Formula & Space group & Case & Functional & Remark & Result & lab value \\
\hline
YScBN3 & P3m1, #156 & - & HSE & - & computed minimum direct band gap 2.348 eV & - \\
Mo3ReS8 & Pmm2 & -3% biaxial strain in the (010) plane & r²SCAN & - & average DOS within approximately ±0.4 eV of the Fermi level 0.210 states/eV per atom & - \\
Zr2Ta3N5 & R-3m, #166 & - & MACE-MPA-0 (machine-learned potential) & - & formation energy per atom -1.27 eV atom⁻¹ & - \\
Ag2HgI4 & I-4 & - & revPBE+D3(BJ) & - & V/N 36.1 A^3/atom & volume = 36.01 Å³/atom (diffraction) \\
Ga4Al2N3P3 & Cm, #8 & - & GGA-PBEsol & - & formation energy per atom -0.47 eV atom⁻¹ & - \\
L10 FePt & P4/mmm & - & SevenNet-l3i5 (machine-learned potential) & without LO-TO splitting & highest-frequency Γ mode without LO–TO splitting 213 cm-1 & - \\
macedonite (PbTiO3) & - & under uniaxial strain of +0.8% in the [110] direction & HSEsol & - & computed minimum direct band gap 3.390 eV & - \\
Cd3Pb5O8 & Imm2 & - & r²SCAN & doubtful: it includes the strain energy of another functional's geometry & formation energy per atom -1.14 eV atom⁻¹ & - \\
cubic Li3Bi & Fm-3m & -2.25% uniaxial strain along [111], other dimensions held & PET-OMat-S (machine-learned potential) & without LO-TO splitting & highest-frequency Γ mode without LO–TO splitting 338 cm-1 & - \\
ordered Na0.5Li0.5NbO3 & R3, #146 & -1.6% (0001) biaxial strain & GGA-PBE & - & a 5.237 angstrom; length of lattice vector c 15.24 angstrom; density ρ 4.290 g cm⁻³; mean nearest-neighbour distance 1.957 angstrom; shortest bond length from Li to its first coordination sphere 2.161 angstrom; longest Li bond length in the first coordination shell 2.367 angstrom & - \\
BiSbTe3 & Immm & - & TPSS & - & average DOS within approximately ±0.2 eV of the Fermi level 0.640 states/eV per atom & - \\
NiAs-type CrSb & - & ↑↓↑↓ spin stacking of (0001) planes & r²SCAN & - & net spin moment 0.00 μB per atom & - \\